First-principles data

Within PBEsol, Hf substituting for Ti (site 1 of 3) in Ti3NbSi4 [Pmmm] (16.7% Hf-doped, at a (001) biaxial strain of +1% (ordered structure's axes)) is found to have a density of states within about 0.4 eV of the Fermi energy of 0.583 states/eV per atom. Within HSE06, a 2D slab of cadmium chloride [R-3m] (1L) is found to have a calculated electronic band gap of 5.44 eV. Measurements on bulk CdCl2 (R-3m) find a band gap of 6.4 eV (single crystal, near-normal-incidence reflectance). Within PBE, a (110) slab of AlBeB (film thickness ~9 Å) is found to have a density of states within about 0.2 eV of the Fermi energy of 0.111 states/eV per atom. Al4CuRu [P4/nmm] was studied in r2SCAN+SOC, where its density of states within about 0.4 eV of the Fermi energy equals 0.400 states/eV per atom. Within PBEsol+D3(BJ), I substituting for Se (3-fold site) in BiSbSeTe2 [Cm] (on 1 of 6 sublattice sites) (remark: doubtful: it includes the strain energy of another functional's geometry) is found to have a ΔE_sub of -0.18 eV. GaAlAu(110) surface [F-43m] (slab thickness = 4.3 Å) was studied in WC, where its electron work function equals 4.49 eV. Within HSE06@PBE, a 2D slab of Mg3ICl5 [P31m] (2 ML) is found to have a calculated direct gap E_g,dir of 6.011 eV. Ge substituting for N (next to 2 Sc and 4 Y) in InSc3YN5 [I4mm] (on 1 of 25 sublattice sites) was studied in PBE, where its calculated E_LUMO − E_HOMO equals 0.000 eV. The (010) surface of YCoC2 [Amm2] (9.0 Å film) was studied in r2SCAN (remark: doubtful: it includes the strain energy of another functional's geometry), where its E_surf equals 2.48 J/m2. Within revPBE, thallium iodide(001) surface [Fm-3m] (slab thickness = 3.6 Å) is found to have an E_vac − E_CBM of 2.49 eV. Experimentally, TlI (Cmcm) has an electron affinity of 3 eV. ordered In0.5Ga0.5Se [Pm] was studied in PBE+D3(BJ), where its average interlayer spacing equals 8.181 angstrom. S substituting for Se in TlCu2Se2 [I4/mmm] (doped with 10% sulfur) was studied in r2SCAN, where its density of states within about 0.4 eV of the Fermi energy equals 0.490 states/eV per atom. Ru substituting for Rh in Rh2MgO4 [I41/amd] (on 1 of 8 sublattice sites) was studied in r2SCAN, where its lattice parameter a equals 6.064 angstrom, its length of lattice vector c equals 8.517 angstrom, its mean dopant-site bond length (CN = 6) equals 2.072 angstrom and its relative variation of the volume per atom equals 0.156 %. A 2D slab of ordered SnS0.5Se1.5 [P21/m] (2 ML) was studied in PBE0@PBE, where its IP equals 6.87 eV. Within PBEsol, a neutral W vacancy in WTaC2 [P-6m2] (cell size N_atoms = 32) (remark: doubtful) is found to have a density of states within about 0.4 eV of the Fermi energy of 0.358 states/eV per atom. Within PBEsol, Pd substituting for Ru in PtRu [R-3m] (biaxial ε_∥ = +1% in (0001) ({111} in cubic indices), 1/16 substitution) is found to have a ΔE_sub of -0.25 eV. Within PBEsol+U, ilmenite-type nickel titanate(0001) surface (slab thickness = 13.8 Å) is found to have an E_vac − E_CBM of 6.48 eV. Within PBE, a neutral Mn vacancy in manganese diboride [P6/mmm] (24-atom supercell, B-rich conditions) (remark: doubtful: it includes the strain energy of another functional's geometry) is found to have a ΔE_f of 0.29 eV. Al2Ga3InAs6 [Cm] was studied in SevenNet-0 (machine-learned potential), where its ΔH_f equals -0.37 eV/atom. β-gallium oxide(100) surface (slab thickness = 17.9 Å) was studied in PBE0@PBE, where its calculated electronic band gap equals 4.73 eV. Measurements on bulk Ga2O3 (β, C2/m) find an optical gap of 4.7 eV (single crystal, (100) face, UV transmission). Cd5S2SeTe2(11-20) surface [R3m] (slab thickness = 8.7 Å) was studied in PBEsol, where its IP equals 5.57 eV. In4BrCl3 [Cm] was studied in revTPSS, where its hole effective mass m_h* harmonically averaged over directions equals 0.386 m₀. PrCeH6 [P4/mmm] was studied in r2SCAN (remark: doubtful), where its density of states within about 0.4 eV of the Fermi energy equals 1.012 states/eV per atom and its spin polarization P close to the Fermi level equals 98.31 %. A sheet of PtSSe was studied in PBEsol (remark: doubtful), where its E_vac − E_CBM equals 4.12 eV. Within r2SCAN, TiYO3 [R3c] is found to have a magnetic moment of 0.20 Bohr magnetons per atom. Experimentally, TiYO3 (phase not stated) has a saturation moment per atom of 0.168 μB (4.2 K, b and c are easy axes, magnetization). Within PBEsol, a 2D slab of SnZrSe4 [P2/m] (1L) is found to have a density of states within about 0.2 eV of the Fermi energy of 0.212 states/eV per atom. Zn6SeTe5(100) surface [C2] (slab thickness = 12.7 Å) was studied in PW91, where its IP equals 5.22 eV. Neutral Cd on the As site (8-fold site) in Cd4RbAs3 [R-3m] (cell size N_atoms = 32) was studied in r2SCAN, where its density of states within about 0.4 eV of the Fermi energy equals 0.110 states/eV per atom. Cd5SSe2Te2(11-20) surface [R3m] (slab thickness = 6.7 Å) was studied in PBE, where its E_vac − E_CBM equals 4.09 eV. Within Stillinger-Weber (force field), zinc-blende mercury selenide(110) surface [F-43m] (slab thickness = 15.5 Å) is found to have an E_surf of 0.53 J/m2. WV2TiO10 [Pmn21] was studied in PBEsol (remark: doubtful: it includes the strain energy of another functional's geometry), where its ΔH_f equals -2.38 eV/atom. Within LDA, a 2D slab of CdI2-type magnesium iodide (3 ML) is found to have an IP of 6.69 eV.